First-principles data

PET-OMAD-S (machine-learned potential) gives Sc2In2AlN5 [R3m] a lowest ω_opt(Γ) (< 0 if imaginary) of 91.59 1/cm. optB86b-vdW+U predicts that Li2MnN2 [P-3m1] (-0.75% uniaxial strain along [1-100]) has a computed energy gap of 0.81 eV. HSE06@PBE predicts that Li2S [Fm-3m, #225] (on the lattice of Li2Se) has a computed Eg (direct) of 4.608 eV. DFT-LDA predicts that AgNa3O2 [R-3m, #166] has a computed Eg (direct) of 1.653 eV. DFT (PBEsol) predicts that AuSb4 [C2/c, #15] has a volume per atom of 26.5 A^3/atom. DFT (PBEsol) gives ordered PbZr0.5Ti0.5O3 [Pmm2, #25] (+0.5% biaxial strain in the (010) plane) a maximum first-shell bond length around zirconium of 2.316 Å and an out-of-plane strain ε⊥ for the (010) orientation of -0.345 %. r2SCAN meta-GGA gives Al8P3As5 [Cm] (Cm order with 46% unlike pairs) a directionally averaged hole effective mass (harmonic mean) of 0.295 mₑ. r2SCAN meta-GGA predicts that ordered Cd0.4Hg0.6Se0.4Te0.6 [Cm, #8] has a volume per atom of 32.8 A^3/atom. PET-OMat-S (machine-learned potential) predicts that Cu4GaNbO8 [I-4m2, #119] has a G_VRH of 33.49 GPa, a Hill-averaged Young's modulus of 86.65 GPa, a C11 of 248.6 GPa, a C12 of 99.02 GPa, a C13 of 48.34 GPa and a C33 of 38.07 GPa. DFT (PBEsol) predicts that Ta6AsP5 [P-62m, #189] has an average DOS within approximately ±0.4 eV of the Fermi level of 0.337 states/eV per atom. DFT (PBE) predicts that InGaAl2O6 [R3] (+2% biaxial strain in the (0001) plane, other dimensions held) has a strain energy of 11.80 meV per atom and a direction-averaged in-plane stress σip (positive for tension) of 9.377 GPa. r2SCAN meta-GGA predicts that ordered Ga0.5Al0.5P [R3m, #160] has a volume per atom of 20.4 A^3/atom. HSE06 hybrid DFT gives KAgO [F-43m, #216] a computed Eg (direct) of 0.901 eV. HSE06@PBE gives GaAl2N3 [Immm] (+0.8% uniaxial strain along [100]) a computed Eg (direct) of 4.101 eV. As measured, GaAl2N3 (alloy, P63mc) has a band gap of 4.87 eV (film, optical transmittance and reflectance). DFT (PBEsol) gives NbMoPt2 [Pm] (+1% biaxial strain in the (001) plane) an average DOS within approximately ±0.2 eV of the Fermi level of 0.872 states/eV per atom, a strain energy of 3.722 meV per atom and a direction-averaged in-plane stress σip (positive for tension) of 4.126 GPa. r2SCAN meta-GGA gives ordered Ga0.75Al0.25N [P3m1, #156] (+3% biaxial strain in the (0001) plane) a strain energy of 26.97 meV per atom and a direction-averaged in-plane stress σip (positive for tension) of 12.29 GPa. DFT (PBEsol) gives Pb2BiNbO6 [I4/m, #87] an electron band mass of 0.39 mₑ. CHGNet 0.3.0 (machine-learned potential) gives Zr3TaAl2C2 [P3m1, #156] (-1.5% uniaxial strain along [0001]) a strain energy of 1.214 meV per atom and a uniaxial stress σ (positive in tension) of -1.597 GPa. DFT (PBEsol) predicts that GaB3P4 [P-43m, #215] (P-43m order) has a volume per atom of 13.5 A^3/atom. rev-vdW-DF2 predicts that Pt [Fm-3m] has a C44 of 81.64 GPa. Experimentally, it has a C44 of 76.5 GPa (single crystal, 300 K). DFT-LDA predicts that SnCdSeTe [P4/mmm] has a ΘD (elastic) of 224.5 K. DFT (PBEsol) predicts that VMnZn6 [P4/mmm, #123] (-0.8% biaxial strain in the (001) plane) (remark: doubtful) has a net spin moment of 0.19 μB/atom. DFT (PBE) gives delta-MoN [P63mc] (+2.25% uniaxial strain along [0001], other dimensions held) an average nearest-neighbor distance ⟨dNN⟩ of 2.163 Å, a shortest N nearest-neighbour distance of 2.143 Å and a maximum first-shell bond length around nitrogen of 2.264 Å. DFT (PBEsol) predicts that AlVS4 [I-4, #82] has a formation energy from the elements of -0.73 eV per atom. DFT (PBEsol) predicts that LaNi2P2 [I4/mmm, #139] (-2% uniaxial strain along [110]) has an average DOS within approximately ±0.2 eV of the Fermi level of 0.398 states/eV per atom. DFT-LDA predicts that Co3FeSi4 [R3, #146] has a net spin moment of 0.00 μB/atom. PBEsol+D3 gives ordered HgTe0.25Se0.75 [P-43m, #215] a lowest ω_opt(Γ) (< 0 if imaginary) of -27.04 1/cm. MS2 gives Mg5ZnO6 [P2/m, #10] an electron band mass of 0.32 mₑ. rev-vdW-DF2 predicts that PbSi2C2Sn [P3m1, #156] (-0.75% biaxial strain in the (0001) plane) has an average DOS within approximately ±0.2 eV of the Fermi level of 0.285 states/eV per atom, a strain energy of 2.089 meV per atom and a direction-averaged in-plane stress σip (positive for tension) of -2.662 GPa. r2SCAN meta-GGA predicts that Ta4Si3 [R3m, #160] has an average DOS within approximately ±0.2 eV of the Fermi level of 0.554 states/eV per atom. r2SCAN meta-GGA gives InGa2P3 [I-4m2] a directionally averaged hole effective mass (harmonic mean) of 0.219 mₑ. DFT (PBE) predicts that ordered ZnS0.5Se0.5 [P3m1, #156] (-1% uniaxial strain along [11-20]) has a lowest ω_opt(Γ) (< 0 if imaginary) of 57.93 1/cm.